wurtzite GaN doped with Sc (41.7% of all cation sites), with the dopants filling adjacent c-planes in sequence, Ga28Sc20N48 cell at its equilibrium lattice parameters / HSE06 / lattice constant a 3.314 Å / cell length c 5.297 Å
halite-structured AlN with a cation-site Zn occupancy of 12.5% and compensating nitrogen vacancies making up 4.17% of the N sublattice, no applied stress, one SQS realization with cell contents Al42Zn6N46 / r2SCAN (remark: not checked against measurements) / lattice constant a 4.082 Å
CaPd5 (space group P6/mmm) / RPBE / a 5.402 Å / cell length c 4.5106 Å [measured: a = 5.147, c = 4.224 Å (diffraction)]
body-centered cubic magnesium / r2SCAN (remark: the lattice has imaginary phonons at 295 K in one or more functionals) / a 3.5573 Å
polar orthorhombic (Pca21) Hf0.5Zr0.5O2 with Gd on 6.25% of the cation sites and Ta on 6.25% of the cation sites, no applied stress, one SQS realization with cell contents Hf14Zr14Gd2Ta2O64 / r2SCAN+rVV10 (remark: not checked against measurements) / lattice constant a 5.261 Å / b 5.056 Å / cell length c 5.078 Å
Ni5Ga3 (space group Cmmm), with lattice parameters ordered a < b / r2SCAN / a 6.6791 Å / lattice constant b 7.4411 Å / cell length c 3.6999 Å [measured: a = 6.72, b = 7.53, c = 3.77 Å (diffraction, on the paper's own axes)]
180° domain boundary on (10-10) in wurtzite Al0.667Ca0.167Si0.167N, zigzag IDB*, single disorder realization, 216 sites / r2SCAN+rVV10 / single-domain lattice parameter a 3.185 Å / single-domain lattice parameter c 5.067 Å
(Ca, Ti)-codoped w-GaN with Ca on 8.33% and Ti on 8.33% of cation sites, no applied stress, one SQS realization with cell contents Ga40Ca4Ti4N48 / r2SCAN+rVV10 (remark: not checked against measurements) / lattice constant a 3.239 Å / cell length c 5.203 Å